First-principles data

NaGe3P3 (Pmc21, No. 26) by HSE06 → theoretical electronic band gap 1.8 eV; vs measured: band gap = 2.06 eV (powder, diffuse reflectance)
PdOsAs4 (Fdd2, No. 43) by HSE06 → theoretical electronic band gap 0.6 eV
SbOBr (Pnma) by r²SCAN+D4 → theoretical electronic band gap 2.7 eV
δ-GaSe (P63mc, No. 186) by r²SCAN+D4 → theoretical electronic band gap 1.5 eV; vs measured: GaSe (P63mc): band gap = 2.3 eV (film, 3 layers, 77 K, scanning tunnelling spectroscopy)
ZrSrLi2F8 (I-4, No. 82) by DD-r²SCANH with spin-orbit coupling → theoretical electronic band gap 12.1 eV
Lu4Nb3O16As (P-4, No. 81) by r²SCAN+rVV10 → theoretical electronic band gap 4.2 eV
Ga3InO6 (R3, No. 146) by HSE06 → theoretical electronic band gap 4.0 eV; vs measured: (In0.25Ga0.75)2O3 (alloy): band gap = 4.55 eV (PLD film)
CaI3SCN (Pmn21, No. 31) by HSE06 → theoretical electronic band gap 1.7 eV
WV4O13 (Pm, No. 6) by HSE06 → theoretical electronic band gap 2.7 eV